* Ac2Cu2O5 (space group C2/m): HISS N(E) within ~0.2 eV of E_F 0.141 states/eV per atom
* rhombohedral Sc-Pt-Ag compound Sc₄Pt₃Ag (space group R-3m), neutral Pt monovacancy (V(Pt)) (14-fold site), 32-atom host supercell, chemical potentials taken from the elemental phases: optPBE-vdW (remark: doubtful: it includes the strain energy of another functional's geometry) ΔE_f 2.81 eV
* HfZrAsP (space group P63mc), Na substituting for Zr, 1 in 8: r²SCAN N(E) within ~0.4 eV of E_F 0.325 states/eV per atom
* chalcopyrite AgInTe₂: PET-MAD-S 1.6 (machine-learned potential) volume 34.0 Å^3/atom; vs measured: volume 33.02 Å³/atom (diffraction)
* cubic magnesium titanium oxide MgTi₂O₄ (space group Fd-3m), substitutional Ni on the Ti site (Ni(Ti)), Ni doping level: 12.5%: HSE12 N(E) within ~0.4 eV of E_F 0.062 states/eV per atom, spin polarization P close to the Fermi level 100 %, total magnetization of the cell 4 μB, maximum local spin moment 1.757 μB
* (100)-oriented tetragonal magnesium silver gallium sulfide Mg₂AgGaS₄ surface (space group I-42m), 8.5-Å-thick slab: r²SCAN surface energy 0.94 J m⁻²
* MnPt2Ag (space group P2/m): r²SCAN cell length a 2.824 Å, unit-cell parameter b 2.825 Å, c-axis lattice parameter 7.744 Å
* tetragonal Y-Zn-Ga compound Y₃ZnGa₂ (space group P4/mmm): GGA-PBEsol (remark: without LO-TO splitting) ω_max(Γ) 167 1/cm
* tetragonal thallium aluminum selenide TlAlSe₂ (space group I4/mcm): r²SCAN+rVV10 stiffness matrix element C44 16.02 GPa, Voigt-Reuss-Hill Poisson ratio ν_VRH 0.280, longitudinal wave velocity of the polycrystalline aggregate 3.097 km s⁻¹, polycrystalline transverse sound velocity 1.712 km s⁻¹, θ_D from the mean sound velocity 191.8 K
* trigonal lithium copper arsenide Li₂CuAs (space group P-3m1), neutral Li monovacancy (V(Li)) (site 2 of 2), calculated in a cell of 32 atoms: r²SCAN N(E) within ~0.4 eV of E_F 0.091 states/eV per atom
* (001)-oriented monoclinic ScMoO₄F surface (space group C2/m), 14.8-Å-thick slab: HSE nearest-neighbor distance averaged over all atoms 1.801 Å, slab thickness between the outermost nuclei 14.86 Å, shortest interatomic distance d_min 1.742 Å
* monoclinic NaScAs₂O₇ (space group C2), neutral O monovacancy (V(O)) (site 1 of 4), 33-atom host supercell, chemical potentials taken from the elemental phases: DFT-LDA (remark: doubtful: it includes the strain energy of another functional's geometry) ΔE_f 2.96 eV
* Ti-Ru-Rh-Zn compound TiRuRhZn, (110)-cut slab, approx. thickness 8 Å, Ni instead of the outermost Rh: HSE workfunction 4.34 eV
* orthorhombic Sc-Ti-Ni compound Sc₃TiNi₄ (space group Fmmm): GGA-PBEsol cell length a 6.185 Å, unit-cell parameter b 6.201 Å, c-axis lattice parameter 12.28 Å, crystallographic density D_x 5.887 g/cc, nearest-neighbor distance averaged over all atoms 2.639 Å, average nearest-neighbor distance around Ni (CN = 14) 2.852 Å
* Ti-Ru-Zn compound Ti₃RuZn₂, (101)-cut slab, ~9 Å thick ({310} of the parent cubic lattice), outermost Ti replaced by Zr: HSE total magnetic moment per atom 0.16 μB/atom
* rhombohedral strontium vanadium oxide Sr₃V₂O₈ (space group R-3m), substitutional Mg on the vanadium site (Mg(V)), 1 of 4 replaced: r²SCAN cell length a 5.552 Å, c-axis lattice parameter 20.67 Å, relative change in mean atomic volume 0.677 %